DFT results

PtSnU [No. 189], (10-10) slab, 12.6 Å thin film / DFT-PBEsol / WF 3.40 eV
SrTl [Pm-3m] / PET-OMat-S (machine-learned potential) / volume per atom 34.8 Å3/atom [measured: volume = 32.92 Å³/atom (diffraction)]
ScRu2CoGa4 [R-3m], (11-20) surface, 10.6 Å film / DFT-HSE06 / WF 4.48 eV
BeGeN2 [I-42d], (110) surface, 8.9 Å film / OFR2 / ionization potential 5.86 eV
GaLa2N3 [No. 15], (001) slab, 17.8 Å thin film / DFT-HSE06 / ionization potential 4.45 eV
RhTi2 [No. 139], Pd-on-Rh substitution, 1-in-9 replacement / DFT-r2SCAN (remark: doubtful) / ΔE_sub 0.79 eV
AlMg2Pd4Y [No. 166] / PET-OMAD-S (machine-learned potential) (remark: without LO-TO splitting) / highest optical phonon frequency at Γ 320 1/cm
Ti5V3N2 [I4/mmm] / DFT-r2SCAN / bulk modulus K 193 GPa
ordered BaS0.25Se0.75 [No. 47], Te-on-S substitution, 1-in-4 replacement / DFT-HSE06 / calculated max. energy gap near E_F 2.775 eV / calculated ε(lowest unoccupied) − ε(highest occupied) 2.775 eV
Br4CsSTa [No. 5] / PET-MAD-S 1.6 (machine-learned potential) (remark: without LO-TO splitting) / highest optical phonon frequency at Γ 474 1/cm
NiPPd [No. 129], (100) slab, 10.7 Å thin film / MACE-MPA-0 (machine-learned potential) / surface energy 0.91 J/m2
protactinium tetrachloride [No. 141], (001) slab, 11.2 Å thin film / DFT-r2SCAN / largest single-site spin moment (m_max) 1.118 μ_B
ordered Hf0.8Zr0.2Se1.6Te0.4, neutral Zr-on-Hf antisite defect (site 2 of 4) in a sheet, 30-atom host supercell, chemical potentials taken from the elemental phases / DFT-r2SCAN (remark: doubtful: it includes the strain energy of another functional's geometry) / formation energy -0.04 eV
Ag2SrTe2 [No. 164], (10-11) slab, 7.1 Å thin film / DFT-r2SCAN / ionization potential 4.68 eV
Ag5Se [No. 189], (10-10) slab, 4.4 Å thin film / AM05 / near-Fermi-level density of states (DOS, window half-width ≈ 0.2 eV) 0.388 states/eV per atom
α-diniobium carbide [No. 62] / r2SCAN-L / near-Fermi-level density of states (DOS, window half-width ≈ 0.4 eV) 0.435 states/eV per atom